Ni2CuAl in P4/mmm; RPA@r2SCAN; formation energy from the elements -0.35 eV/atom [expt.: Ni2CuAl (alloy, Pm-3m): formation enthalpy -155.6 kJ/mol, or -0.4032 eV/atom (high-temperature direct reaction calorimetry)]
Co2Pt2NiAl in P4mm; MACE-MPA-0 (machine-learned potential); formation energy from the elements -0.25 eV/atom
Al2ScN3 in Imm2, No. 44; r2SCAN+rVV10; formation energy from the elements -1.67 eV/atom
PdNa2Se2 in Cmc2_1, No. 36; PBEsol; formation energy from the elements -0.80 eV/atom
GaMgTlCl6 in P312, No. 149; PET-OMat-S (machine-learned potential); formation energy from the elements -1.52 eV/atom
MoTaSi in P-62m, No. 189; r2SCAN; formation energy from the elements -0.57 eV/atom
AgGa4AlS8 in P-42m; SevenNet-l3i5+D3(BJ) (machine-learned potential); formation energy from the elements -0.78 eV/atom
AlB3P2Sb2 in Cmm2, No. 35; LDA; formation energy from the elements 0.18 eV/atom
PbGaTi4 in P-6m2, No. 187; HSE06; formation energy from the elements -0.24 eV/atom
TeP2O6F2 in P-3, No. 147; SCAN+rVV10; formation energy from the elements -2.16 eV/atom
Ge2SnTe3S in Cm, No. 8; LDA (remark: doubtful: it includes the strain energy of another functional's geometry); formation energy from the elements -0.15 eV/atom
InPt5As in P4/mmm, No. 123; PET-MAD-S 1.6 (machine-learned potential); formation energy from the elements -0.40 eV/atom